Calculated properties

alpha-Cu3V2O8 (P-1) by HSE06 hybrid DFT → volume 13 Å³ per atom; vs experiment: volume 11.98 Å³/atom (diffraction)
Ag₂CuSn (No. 59) by DFT (PBEsol) → density of states within about 0.2 eV of the Fermi level 0.282 states/eV per atom
Al₂AsGa₂Sb₃ (No. 8), (010) surface plane, slab thickness = 10.7 Å by PET-MAD-S 1.6 (machine-learned potential) → surface energy 0.6 J/m²
Pt₈Ta (No. 139), (001) surface plane, slab thickness = 3.9 Å by HISS → calculated band gap 0.0 eV
Co₄Ge₃Mn₄Si (No. 6) by r2SCAN meta-GGA → spin polarisation near the Fermi level 12.72 %, largest spin moment on one atom 3.563 μB, energy of mixing from MnCoSi and MnCoGe in the Pnma structure 0.775 meV/atom
SnGeSe4 (P21/m), sheet, 2 layers by HSE06+D3 → calculated smallest direct gap 1.038 eV
Ti2GaC (R3m), Si substituting for C, 1 in 7 by DFT-LDA (remark: doubtful: it includes the strain energy of another functional's geometry) → substitution energy 3.1 eV
HgMg₂S₄Zn (No. 160), selenium replacing sulfur (next to 4 Mg), doped with 6.25% selenium by TASK → calculated widest gap near the Fermi level 2.296 eV, calculated gap between filled and empty levels 2.296 eV